DFT results

monoclinic Ba3Cd2As4 [C2/m] by GGA-PBE -> volume 30.7 Å³ per atom; vs expt.: volume = 29.56 Å³/atom (296 K, diffraction)
orthorhombic WTi2VSi4 [Pmm2], ε_biax = -2.25% in the (001) plane, all other strains zero by GGA-PBEsol -> computed band gap 0.00 eV
SnSb2S2Te2, two-dimensional structure, biaxially strained in plane by +1% by GGA-PBEsol (remark: doubtful) -> ionization energy 4.66 eV
CaCoO2 [P4/mmm] by GGA-PBEsol -> density 4.879 g/cm³, mean distance to the nearest neighbour 2.020 Å, lattice constant a 3.750 Å, lattice constant c 3.170 Å, mean distance from the Co site to its 4 nearest neighbours 1.875 Å
tetragonal WIrO4 [P-42_1m] by GGA-PBE -> volume 11.4 Å³ per atom
In6AlGaS8 [Amm2] by MACE-MPA-0 (machine-learned potential) -> volume 26.9 Å³ per atom
trigonal InGa5N6 [P31m], +1% biaxial strain parallel to (10-10) by GGA-PBEsol -> computed band gap 1.22 eV
ZrN [P63/mmc], -4.5% biaxial strain in the (0001) plane by GGA-PBE -> volume 11.3 Å³ per atom; vs expt.: unstrained ZrN (Fm-3m): volume = 11.99 Å³/atom (diffraction)
rock-salt lanthanum nitride by GGA-PBEsol -> lattice constant a 5.248 Å, density 7.027 g/cm³, mean distance to the nearest neighbour 2.624 Å, shortest distance from N to its first shell of neighbours 2.624 Å, longest distance from N to its first shell of neighbours 2.624 Å; vs expt.: a = 5.3 Å (NaCl type), density = 6.9 g/cm³ (X-ray density)
orthorhombic Ga3N2P [Amm2] by PBE+D3(BJ) -> volume 14.3 Å³ per atom
WMoSe4 [P-6m2] by GW (G0W0@PBEsol) -> computed band gap 1.15 eV; vs expt.: Mo0.5W0.5Se2 (monolayer, P63/mmc): optical gap = 1.65 eV (monolayer, 12 K, photoluminescence)
rhombohedral Sn3Si4C3Ge4 [R3m], pressurized to 6 GPa by r²SCAN -> computed band gap 0.00 eV
zinc metagermanate ilmenite, -1% biaxial strain parallel to (10-10) by HSE06@PBE -> computed band gap 3.95 eV
orthorhombic TaMoRu2Co2 [Imm2] by PET-OMat-S (machine-learned potential) -> volume 13.8 Å³ per atom
tetragonal ordered Sc0.5Al0.5N [P4/mmm] by GW (G0W0@PBE) -> computed smallest direct gap 1.851 eV
cubic lithium bismuthide, ε_biax = +2.4% in the (001) plane, all other strains zero by PBE0@PBE -> computed band gap 1.36 eV; vs expt.: unstrained Li3Bi (Fm-3m): band gap = 0.7 eV (thermal gap)
alpha-MnTe [P63/mmc], -1.5% uniaxial strain along [0001] by GGA-PBE -> lattice constant a 4.119 Å, lattice constant c 6.349 Å, density 6.499 g/cm³, mean distance to the nearest neighbour 2.859 Å, shortest distance from Mn to its first shell of neighbours 2.859 Å, longest distance from Mn to its first shell of neighbours 3.175 Å; vs expt.: unstrained MnTe (NiAs type, P63/mmc): a = 4.12, c = 6.7 Å (composition may deviate from nominal); unstrained MnTe (hexagonal, P63/mmc): density = 6 g/cm³ (298 K)
lacunar spinel Mo4AlS8 [F-43m] by GGA-PBE (remark: doubtful: the average over energy may be far from the value at the Fermi level itself, and can even change the other way) -> density of states within about 0.4 eV of the Fermi level 0.372 states/eV per atom
monoclinic ordered Sn0.75Ge0.25O2 [P2/m] by GGA-PBE -> volume 11.9 Å³ per atom
rutile germanium dioxide, uniaxial strain ∥ [001]: +1.5%, transverse dimensions constant by GW (G0W0@PBEsol) -> computed band gap 3.30 eV; vs expt.: unstrained GeO2 (rutile, P42/mnm): band gap = 4.68 eV (10 K, optical absorption)
tetragonal ZrWTe8 [P422], uniaxial strain ∥ [110]: +2.4%, transverse dimensions constant by PET-OMat-S (machine-learned potential) -> energy relative to the unstrained cell 2.870 meV/atom, uniaxial stress, positive in tension 1.194 GPa
tetragonal Cu2PbGeS4 [I-4], +1.2% biaxial strain parallel to (001) by HSE06 -> computed smallest direct gap 2.031 eV; vs expt.: unstrained Cu2PbGeS4 (P31): smallest direct gap = 1.78 eV (powder, diffuse reflectance)
cubic cesium lead chloride [Pm-3m], -1.6% biaxial strain parallel to (001) by GGA-PBE -> density 4.057 g/cm³, mean distance to the nearest neighbour 3.063 Å, shortest distance from Cs to its first shell of neighbours 3.984 Å, longest distance from Cs to its first shell of neighbours 4.028 Å, strain normal to the (001) plane 0.553 %; vs expt.: unstrained CsPbCl3 (cubic perovskite, Pm-3m): density = 4.168 g/cm³ (323 K, X-ray)
trigonal Ti3VAl2C2 [P3m1], -1% biaxial strain parallel to (0001) by r²SCAN -> strain normal to the (0001) plane 0.557 %